{"formula": "gas-phase reaction SiH3(NHMe) → SiH3 + NHMe", "xc": "a collision-limit estimate on PBE0-D3(BJ)", "remark": "not checked against measurements", "log10 of the upper-bound first-order rate constant (s⁻¹) in the high-pressure limit at 200 °C": -23.7, "log10 of the upper-bound first-order rate constant (s⁻¹) in the high-pressure limit at 300 °C": -16.4, "log10 of the upper-bound first-order rate constant (s⁻¹) in the high-pressure limit at 400 °C": -11.3}
{"formula": "amorphous Ta2O5 with 4.7 OH/nm²", "case": "H2O adsorbed on a full inhibitor layer of aniline (bound by aniline + OH* → C6H6N* + H2O; 3.9 per nm²), supercell area of 1.27 nm²", "xc": "optB88-vdW//r2SCAN+rVV10", "remark": "r2SCAN+rVV10 missed its lab check on layers' densities and losses; one patch of a glass that a learned potential made; the slab has a lower form", "energy of molecular adsorption, with negative values meaning bound [eV]": -0.84}
{"formula": "NiAl (nickel monoaluminide)", "sg": "Pm-3m", "case": "step along [011] on the Al-terminated (100) surface, unreconstructed single-layer step, from vicinal (6 -1 1) with terrace width 12.2 Å, most stable edge termination in PBEsol at midpoint chemical potentials, its lowest-coordinated atom being 7-fold coordinated Al, deficient by 1 Al per period relative to the bulk and terraces", "xc": "r2SCAN+rVV10 on rescaled PBEsol geometries", "remark": "this method missed its lab check", "E_step per period (μ halfway between the pure-element limits) [meV]": 440, "E_step per unit length (μ midway between the pure-element limits) [meV/Å]": 109.0, "E_step per period (Ni-rich, μ_Ni = μ of pure Ni) [meV]": -248, "E_step per period (Al-rich, μ_Al = μ of pure Al) [meV]": 1129}
{"formula": "gas-phase dissociative electron attachment e⁻ + IrMeF3 → IrF3⁻ + CH3", "xc": "PBE0-D3(BJ)//ωB97X-D3(BJ)", "remark": "not checked against measurements; a ground state's spin is unsure", "thermochemical threshold at 0 K [eV]": -0.63}
{"formula": "amorphous HfO2 with 6.7 OH/nm²", "case": "reaction O-H* + Hf(MeCp)2Me(OMe) → O-Hf(MeCp)2Me* + MeOH (Hf(MeCp)2Me(OMe) = methoxo(methyl)bis(methylcyclopentadienyl)hafnium) at a full inhibitor layer of trimethoxy(propyl)silane (bound by Si(nPr)(OMe)3 + H* → SiC5H13O2* + CH4O; 2.5 per nm²), less one molecule per cell,, supercell area of 1.19 nm²", "xc": "ωB97M-V//r2SCAN+rVV10", "remark": "not checked against measurements; one patch of a glass that a learned potential made; the separated products may be too high", "reaction energy from the separated reactants to the separated products [eV]": 0.91}
{"formula": "L21 Cu2TiAl", "xc": "RPBE", "cell parameter a [angstrom]": 6.0898, "measured": "a = 6.024 Å"}
{"formula": "substitutional F at the O site in a-InGaZnO with In:Ga:Zn = 1:2:1", "case": "site-averaged, EF at the CBM, relative to ½F2 and ½O2", "xc": "HISS", "remark": "a learned potential made the glass; not checked against measurements; some of its traps are shallow in r2SCAN, and may ionise in a larger cell", "defect formation energy E^f[X^q] for q = -1 [eV]": 0.11}
{"formula": "SiO2 on Si(001)", "case": "O atom (bonded to 1 P at 1.61 Å and 1 Si at 1.61 Å with an angle of 173°; bonded to the added P; 3.8 Å into the amorphous SiO2 from the interface) at a Si dangling bond (backed by three O) with P in place of the Si (charge 0; 3.1 Å into the amorphous SiO2 from the interface) in a stack", "xc": "HSE06", "remark": "one small model of the interface", "ground-state IAO charge of O [e]": -0.88}